Compound; Space group; System; Functional; Remark; Result; measured
rutile GeO2; -; -; DD-r²SCANH with spin-orbit coupling; -; calculated E_gap 4.97 eV; band gap = 4.68 eV (rutile, 10 K, optical absorption)
Ag1 Hf1 Rb1 Te3; P21/m, No. 11; -; r²SCAN with the gap of HSE06, with independent particles; -; "film extinction coefficient at 193 nm 1.81; index of refraction of the film at 193 nm 1.90"; -
C1 Nb2; P-3m1, No. 164; (01-11) facet; DFT (r2SCAN); -; WF 4.33 eV; -
As4 Be1 Mg1 Sn2; I-4, No. 82; -; B3LYP; -; magnetic moment per atom 0.00 μ_B/atom; -
O12 P4 Rb1 Sc1; C2/c, No. 15; -; the Bethe-Salpeter equation (on r²SCAN's bands); -; "Bethe-Salpeter binding energy E_b of the first singlet exciton 1.666 eV; first bright exciton energy above S_1 424 meV; energy of the first non-dark singlet exciton relative to the lowest singlet 0.000 meV; total oscillator strength of the lowest bright exciton 0.15 per nm³; oscillator strength of the first bright exciton along its strongest polarization direction 0.45 per nm³; ΔE_ST 23.2 meV"; -
Na1 P1 Sr1; P-62m, No. 189; -; a model fitted to full electron-phonon transport (PBEsol, on bands fitted to HSE06's); -; maximum n-type power factor (direction-averaged, from a model fitted to full matrix elements) 2.8 μW/(cm K²); -
O8 P2 Zn3; C2/c, No. 15; -; r²SCAN+rVV10; -; compression modulus 51 GPa; -
CaTm2O4; Pnma; -; DFT (r2SCAN); without LO-TO splitting; highest Γ-point phonon frequency 667 cm⁻¹; -
Al1 Mo1 Si1; P3212, No. 153; -; DFT (r2SCAN); -; calculated E_gap 0.00 eV; -
tetragonal BaTiO3; P4mm, No. 99; -; r²SCAN+rVV10; -; V/N 12.8 Å³/atom; volume = 12.86 Å³/atom (diffraction)
Bi3 Ca5 O1; I4/mcm, No. 140; -; hybrid DFT (HSE06); -; magnetic moment per atom 0.00 μ_B/atom; -
F1 H1 Mg1 O1; Pnma, No. 62; -; G₀W₀@r²SCAN; -; "G₀W₀ onset energy for fast impact ionization by hot electrons 17.91 eV; calculated G0W0 quasiparticle gap used in the ionisation rate calculation 9.24 eV; fast impact ionisation onset E_onset for holes (G₀W₀) 18.2 eV"; -
Cu3 Ga1; I4/mmm, No. 139; -; DFT (r2SCAN); -; formation enthalpy -0.10 eV/atom; -
Mo1 Sc2; P4/nmm, No. 129; -; DFT-PBEsol; -; formation enthalpy 0.02 eV/atom; -
Gd4 Te7; P-4m2, No. 115; -; Boltzmann equation in the hybrid HSE06; -; "κ_C/(κ_P + κ_C) at 300 K (phonon BTE, HSE06) 20.18 %; mode-averaged relative phonon linewidth ⟨Γ/ω⟩ (HSE06 + BTE, 300 K) 3.46 %"; -
MgHg4Te5; I-4m2; -; Boltzmann equation in r²SCAN+rVV10; -; mode-averaged phonon linewidth normalized by frequency at 300 K in r2SCAN with van der Waals corrections 9.9 %; -